r2SCAN gives Ba4SiGe3 (Cm) (+0.8% uniaxial strain along [010]) a maximum first-shell Ge–neighbour separation r_max of 2.677 Å and an avg. transverse strain ε_T of -0.139 %. HSE06 predicts that Ta3MoC4 (I4/mmm) has a computed electronic band gap of 0.00 eV. MS-B86bl gives Be3Hg3SeTe5 (P3m1) (+2% uniaxial strain along [0001], other dimensions held) a strain energy of 3.680 meV/atom and an applied uniaxial stress (σ > 0 for tension) of 2.087 GPa. HSE06 gives Mn3WO6 (R-3) (remark: not the ground state) a maximum atom-resolved spin moment of 4.138 μ_B and a median photon energy of the optical transitions of 7.304 eV. In experiments on Mn3WO6 (Ni3TeO6-type, R3), the ordered moment is 4.4 μB (for Mn, 5 K, neutron powder diffraction). PBEsol gives Sr2CaZr3O9 (Pm) a formation energy from the elements of -3.37 eV atom⁻¹. PBEsol gives Li3Ga (Fm-3m) a cell volume per atom of 15.5 Å^3/atom. PET-OMat-S+D3(BJ) (machine-learned potential) predicts that Li2Ti7Nb6O30 (P3) (-3% uniaxial strain along [1-100]) has a cell volume per atom of 11.8 Å^3/atom. HSE06 predicts that Sn2TiS3Te3 (P3m1) (on the lattice of Sn2ZrS3Te3) (remark: doubtful) has a N(E) within ~0.2 eV of E_F of 0.135 states/eV per atom. rVV10 gives C4H12Si (Pnma) (at 6 GPa) a harmonic average of the effective mass of holes over crystal directions of 1.390 m_e. r2SCAN predicts that PbHgSe2 (P4/mmm) has a formation energy from the elements of -0.36 eV atom⁻¹. r2SCAN+D3(BJ) predicts that Bi2Sb2SeTe5 (Cm) (+1.5% shear strain between [100] and [010]) has a computed electronic band gap of 0.45 eV. r2SCAN gives IrCo6Ag5 (Cmmm) a magnetization M of 1.06 μB per atom. HSE06 gives Hf2Pb2C (R-3m) a cell volume per atom of 21.6 Å^3/atom. r2SCAN+D3(BJ) gives MoReS4 (Pmmn) a N(E) within ~0.4 eV of E_F of 0.412 states/eV per atom, an isotropic shear modulus μ (Hill approximation) of 35.57 GPa, a modulus of elasticity (Hill average) of 86.63 GPa and a polycrystalline Poisson's ratio ν (Hill average) of 0.218. PET-OMAD-S (machine-learned potential) gives Hg4SrAs2 (R-3m) (-2.4% uniaxial strain along [11-20], other dimensions held) a strain energy of 2.342 meV/atom and an applied uniaxial stress (σ > 0 for tension) of -1.380 GPa. GW (G₀W₀@HSE06) predicts that ZrSn4S7Se3 (P3m1) has a computed electronic band gap of 1.50 eV. r2SCAN predicts that Ba9Te2SeC9 (P-62m) has a density ρ of 4.716 g/cm³, a nearest-neighbor distance averaged over all atoms of 2.353 Å, a unit-cell edge length a of 8.143 Å, a cell length c of 10.29 Å and an average distance from the Ba site to its first coordination shell of 3.200 Å. PBEsol+SOC gives UBi2O6 (P-3m1) (+2% biaxial strain in the (0001) plane) a m_e* of 8.11 m_e. PET-OMAD-S (machine-learned potential) gives ZnHg6Te7 (R3m) a bulk modulus B_0 of 41 GPa. MACE-MPA-0 (machine-learned potential) gives SrZn4Ge3 (P4/mmm) (remark: without LO-TO splitting) a maximum zone-center phonon frequency (no LO-TO splitting) of 219 cm^-1. PBEsol predicts that CaSbO3 (R-3) has a Debye temperature from elastic wave velocities of 468.3 K. LDA predicts that NiGe2P3 (Cm) has a formation energy from the elements of -0.18 eV atom⁻¹. HSE06 gives PtHgF6 (R-3) (+1.6% uniaxial strain along [0001], other dimensions held) a computed min. direct gap of 3.615 eV, a strain energy of 0.247 meV/atom and an applied uniaxial stress (σ > 0 for tension) of 0.803 GPa. r2SCAN gives K2NaTa3O9 (P-3m1) (-0.8% biaxial strain in the (0001) plane) a strain energy of 2.031 meV/atom and an avg. in-plane stress (+ = tension) of -2.998 GPa. LDA predicts that C10H10Br2N2 (P-1) has a computed electronic band gap of 1.09 eV. r2SCAN predicts that MgSnZnSe3 (P3m1) has a N(E) within ~0.2 eV of E_F of 0.025 states/eV per atom. GW (G₀W₀@r2SCAN) gives BiSb3S3Te3 (Pm) a computed min. direct gap of 0.571 eV. rVV10 predicts that CClN (R3m) (remark: without LO-TO splitting) has a maximum zone-center phonon frequency (no LO-TO splitting) of 2173 cm^-1. Experimentally, CClN (Pmmn) has a highest zone-centre phonon of 2210 cm⁻¹ (polycrystal, 78 K, Raman). PET-MAD-S 1.6 (machine-learned potential) predicts that LaAg2Al2 (I4/mmm) (remark: doubtful: it relaxed to a cell whose proportions differ from the given one's by over 8%) has an elastic stiffness constant C44 of 42.36 GPa, a polycrystalline Poisson's ratio ν (Hill average) of 0.341, a polycrystalline longitudinal sound velocity of 4.182 km s⁻¹, a transverse elastic wave velocity in the polycrystal of 2.054 km s⁻¹ and a Debye temperature from elastic wave velocities of 248.1 K. WC gives LaTaO4 (lanthanum tantalate) (Pbca) (remark: doubtful: it includes the strain energy of another functional's geometry) a formation energy from the elements of -3.35 eV atom⁻¹. r2SCAN predicts that NdAuAl (P-62m) has a formation energy from the elements of -0.80 eV atom⁻¹. MS2 predicts that Pd3In7 (Im-3m) (remark: doubtful) has a N(E) within ~0.4 eV of E_F of 0.286 states/eV per atom.